With DFT (PBEsol), we obtain for hexagonal VB2 (at 10 GPa) (remark: without LO-TO splitting) a top zone-centre optical mode of 981 1/cm.
Calculations on zinc-blende AlSb with mBJ yield a theoretical band gap of 1.75 eV. Experimentally, AlSb (F-43m) has a band gap of 1.62 eV (cubic, 298 K).
With SevenNet-0 (machine-learned potential), we obtain for cubic K2SiF6 (Fm-3m, cubic) an average volume per atom of 15.7 Å³ per atom. Experiment gives it a volume of 14.99 Å³/atom (diffraction).
Calculations on ordered Mg0.5Zn0.5O (R3m, rhombohedral) (+1.5% biaxial strain in the (0001) plane, other dimensions held) with DFT (PBEsol) (remark: without LO-TO splitting) yield a top zone-centre optical mode of 523 1/cm.
With PET-OMat-S (machine-learned potential), we obtain for fluorite-type PtAl2 (Fm-3m, cubic) (at 1.5 GPa) a lowest zone-center optical phonon frequency (negative if imaginary) of 220.9 1/cm.
With DFT (LDA), we obtain for Heusler AuAgZn2 a B0 of 147 GPa.
With r2SCAN+rVV10, we obtain for cubic Rb2GeF6 (remark: doubtful: it includes the strain energy of another functional's geometry) a ΔHf of -3.04 eV per atom.
Calculations on WSiC2 (P3m1, trigonal) with DFT (r2SCAN) yield a ΔHf of 0.24 eV per atom.
Calculations on zinc-blende BeTe with PET-MAD-S 1.6 (machine-learned potential) yield an average volume per atom of 22.7 Å³ per atom.
With MACE-MPA-0 (machine-learned potential), we obtain for B2 TiRu an average volume per atom of 14.6 Å³ per atom. Measurements on TiRu (Pm-3m) find a volume of 14.47 Å³/atom (diffraction).
Calculations on hexagonal WC (P-6m2) (at 7.5 GPa) with DFT (PBEsol) yield a resistivity ρ at 300 K of 10.1 μΩ cm. As measured, WC (P-6m2) at ambient pressure has a resistivity of 20 μΩ cm (298 K).
With DFT (PBEsol), we obtain for HfTiGe2Si2 (F222, orthorhombic) a DOS within ~0.2 eV of EF of 0.338 states/eV per atom, a ħω_p (directional average) of 5.261 eV and a product of resistivity and electron mean free path, averaged over directions of 12.89 10⁻¹⁶ Ω m².